PET-MAD-S 1.6+D3(BJ) (machine-learned potential) gives trigonal Mo<sub>3</sub>S<sub>2</sub>Te<sub>4</sub> (P3m1) (at 4.5 GPa) a volume of 21.1 Å³ per atom.

r2SCAN predicts that orthorhombic Co<sub>5</sub>Hf (Cmmm) has a volume of 12.2 Å³ per atom.

SCAN+rVV10 gives rhombohedral C<sub>3</sub>H<sub>12</sub>AlN (R3m) a volume of 9.0 Å³ per atom.

PET-MAD-S 1.6 (machine-learned potential) predicts that monoclinic Al<sub>2</sub>Mg<sub>3</sub>P<sub>4</sub> (C2/c) (at 6 GPa) has a volume of 18.2 Å³ per atom.

r2SCAN predicts that rhombohedral Co<sub>3</sub>Ta (R-3m) has a volume of 11.7 Å³ per atom. Experimentally, Co3Ta (R-3m) has a volume of 12.21 Å³/atom (diffraction).

MACE-MPA-0+D3(BJ) (machine-learned potential) predicts that trigonal GaAl<sub>6</sub>ScN<sub>8</sub> (P3m1) (+2.4% uniaxial strain along [0001]) has a volume of 11.2 Å³ per atom.

PBEsol predicts that rhombohedral C<sub>6</sub>Ge<sub>3</sub>Si<sub>5</sub> (R3m) has a volume of 12.6 Å³ per atom.

SevenNet-0 (machine-learned potential) gives triclinic SnAg<sub>2</sub>BaSe<sub>3</sub>Te (P1) a volume of 30.8 Å³ per atom.

r2SCAN predicts that monoclinic MnMoCr<sub>2</sub>O<sub>8</sub> (Cm) has a volume of 11.6 Å³ per atom.

SevenNet-l3i5 (machine-learned potential) gives rhombohedral Al<sub>2</sub>MgGeO<sub>6</sub> (R3) a volume of 9.3 Å³ per atom.

PET-OMat-S (machine-learned potential) predicts that Co2PdPtNi5 (P-1) (P-1 order with 0% unlike pairs) has a volume of 11.9 Å³ per atom.

TPSS predicts that cubic MoNb<sub>4</sub>Ti (F-43m) has a volume of 18.1 Å³ per atom.

PET-MAD-S 1.6 (machine-learned potential) predicts that trigonal Hf<sub>3</sub>ScC<sub>2</sub>Te<sub>2</sub> (P-3m1) (P-3m1 order with 0% unlike pairs) has a volume of 17.6 Å³ per atom.

PET-OMAD-S+D3(BJ) (machine-learned potential) gives orthorhombic ZnBe<sub>3</sub>Te<sub>3</sub>S (Ima2) a volume of 20.6 Å³ per atom.

OFR2 gives tetragonal AlZn<sub>2</sub>LiO<sub>4</sub> (I-42m) a volume of 10.9 Å³ per atom.

PBEsol predicts that Rb2MnFeC6N6 (Fm-3m) (-0.5% uniaxial strain along [111]) has a volume of 15.1 Å³ per atom.

GFN1-xTB (tight binding) predicts that tetragonal NiIr<sub>8</sub> (I4/mmm) (+1% biaxial strain in the (110) plane) has a volume of 15.3 Å³ per atom.

SevenNet-0 (machine-learned potential) gives fcc metallic rhodium (-2% biaxial strain in the (110) plane) a volume of 14.0 Å³ per atom. In the lab, unstrained Rh (Fm-3m) shows a volume of 13.75 Å³/atom (diffraction).

PBEsol predicts that tetragonal ZnSr<sub>2</sub>Ba<sub>2</sub> (I4/mmm) (+0.75% uniaxial strain along [100]) has a volume of 44.9 Å³ per atom.

rev-vdW-DF2 gives hexagonal NbVSe<sub>2</sub>Te<sub>2</sub> (P-6m2) a volume of 23.4 Å³ per atom.

PBEsol predicts that TiZnAl (P63/mmc) (+2% uniaxial strain along [1-100]) has a volume of 15.2 Å³ per atom.

r2SCAN gives monoclinic Al<sub>2</sub>Ga<sub>2</sub>NSb<sub>3</sub> (Cm) a volume of 23.2 Å³ per atom.

MACE-MPA-0 (machine-learned potential) gives tetragonal In<sub>2</sub>AuAg<sub>2</sub>Co (P-4m2) a volume of 19.3 Å³ per atom.

HSE06 gives tetragonal Mo<sub>10</sub>B<sub>4</sub>AsP (I422) (+2% uniaxial strain along [100]) a volume of 12.5 Å³ per atom.

MEAM (force field) predicts that orthorhombic PtNi (Amm2) (+0.5% uniaxial strain along [001]) has a volume of 13.1 Å³ per atom.

PBEsol predicts that orthorhombic MnNiSb<sub>2</sub>O<sub>8</sub> (Cmmm) has a volume of 10.7 Å³ per atom.

r2SCAN+rVV10 predicts that monoclinic C<sub>2</sub>H<sub>6</sub>Zn (P2<sub>1</sub>/c) (at 8 GPa) has a volume of 6.8 Å³ per atom.

MACE-MPA-0 (machine-learned potential) gives Ge3Sn3Si2 (Cm) (+1% biaxial strain in the (001) plane) a volume of 26.7 Å³ per atom.

r2SCAN+D3(BJ) gives trigonal Pt<sub>3</sub>SnSe<sub>8</sub> (P-3m1) a volume of 22.3 Å³ per atom.

r2SCAN+rVV10 gives monoclinic CuGeS<sub>3</sub> (P2<sub>1</sub>/m) a volume of 20.5 Å³ per atom.

LDA gives NiAs-type MoN (P63/mmc) a volume of 9.6 Å³ per atom. In experiments on MoN (P63mc), the volume is 10.01 Å³/atom (diffraction).

PBEsol gives hexagonal ZrPo (P6<sub>3</sub>/mmc) a volume of 25.1 Å³ per atom. Measurements on ZrPo (P63/mmc) find a volume of 24.30 Å³/atom (diffraction).